Formula & Symmetry & System & Method & Remark & Result & expt. \\
\hline
Zn$_{2}$SiO$_{4}$ (zinc silicate) & R$\bar{3}$, No. 148 & - & MACE-MPA-0 (a learned potential that was trained on PBE), at its own relaxed structure and not DFT's & - & formation energy per atom -2.0 eV/atom & formation enthalpy -1636.8 kJ/mol (phenakite type) \\
TlPbI$_{3}$ (thallium lead iodide) & Cmcm, No. 63 & cell and ions relaxed in r2SCAN+rVV10 & CAM-B3LYP & - & theoretical VBM–CBM gap 5.2 eV & band gap 2.3 eV \\
rubidium copper vanadium sulfide (Rb$_{2}$CuVS$_{4}$) & Fddd, No. 70 & - & PBE+D3 & - & mean atomic volume 26 Å^3/atom & volume 26.55 Å³/atom (293 K, diffraction) \\
rock salt chromium nitride & Fm$\bar{3}$m, No. 225 & - & MS2 & without LO-TO splitting & ω$_{max}$(Γ) 438 cm^-1 & CrN (Fm-3m): highest zone-centre phonon 403 cm⁻¹ (film, 300 K, far-infrared ellipsometry) \\
BaMgF$_{4}$ (barium magnesium fluoride) & Cmc2$_{1}$, No. 36 & - & r2SCAN0 & - & orientation-averaged shear modulus G 35.6 GPa; isotropic Young's modulus 89.7 GPa; ν$_{iso}$ 0.261; elastic stiffness constant C$_{11}$ 147 GPa; elastic stiffness constant C$_{12}$ 35.3 GPa; elastic stiffness constant C$_{13}$ 69.5 GPa & shear modulus 33.18 GPa (orthorhombic, 293 K, Hill average of measured single-crystal constants, ultrasonic pulse), Poisson's ratio 0.269 (orthorhombic, 293 K, Hill average of measured single-crystal constants, ultrasonic pulse) \\
NiCr$_{2}$O$_{4}$ (nickel chromite) & Fd$\bar{3}$m, No. 227 & - & vdW-DF3-opt2 & - & m$_{spin}$(Ni) 1.25 Bohr magnetons; m$_{spin}$(Cr) 2.22 Bohr magnetons & NiCr2O4 (Fddd): ordered moment 1.83 μB (for Ni, 2 K, neutron powder diffraction), ordered moment 1.49 μB (for Cr, 2 K, neutron powder diffraction) \\
intermetallic Sc$_{5}$Sn$_{3}$ & P6$_{3}$/mcm, No. 193 & - & optB86b-vdW & - & net spin moment 0.0 μ_B/atom & - \\
xenotime thulium phosphate & - & - & revTPSS & - & bulk modulus K 151 GPa & bulk modulus 135 GPa (zircon, high-pressure powder XRD) \\
Heusler Ni2NbGa & Fm-3m & - & r2SCANh & - & mean atomic volume 13 Å^3/atom & - \\
La$_{2}$O$_{2}$(SO$_{4}$) (lanthanum oxysulfate) & C2/c, No. 15 & - & r2SCAN+rVV10 & - & theoretical VBM–CBM gap 5.3 eV & band gap 5.3 eV (monoclinic) \\
ferruccite (sodium tetrafluoroborate) & Cmcm, No. 63 & - & r2SCAN-L & - & mean atomic volume 12 Å^3/atom & volume 12.11 Å³/atom (diffraction) \\
MgCu2-type ZrFe$_{2}$ & - & - & vdW-DF3-opt2 & - & net spin moment 1.0 μ_B/atom & saturation moment per atom 1.03 μB (MgCu2 type) \\
Cu$_{12}$Sb$_{4}$S$_{13}$ tetrahedrite & - & - & vdW-DF2 & - & formation energy per atom -0.3 eV/atom & formation enthalpy -929.8 kJ/mol (powder, 298 K, EMF with a Cu+ solid electrolyte) \\
VCl$_{3}$ (vanadium(III) chloride) & R$\bar{3}$, No. 148 & - & MACE-MPA-0 (a learned potential that was trained on PBE), at its own relaxed structure and not DFT's & - & mean atomic volume 25 Å^3/atom & volume 22.62 Å³/atom (diffraction) \\
Tb3Fe5O12 & Ia-3d & - & vdW-DF2 & - & elastic stiffness constant C$_{33}$ 225 GPa; elastic stiffness constant C$_{44}$ 64.6 GPa; elastic stiffness constant C$_{66}$ 64.6 GPa & - \\
CoSb2O6 & P42/mnm & - & vdW-DF2 & in its own antiferromagnetic order & net spin moment 0.0 μ_B/atom & - \\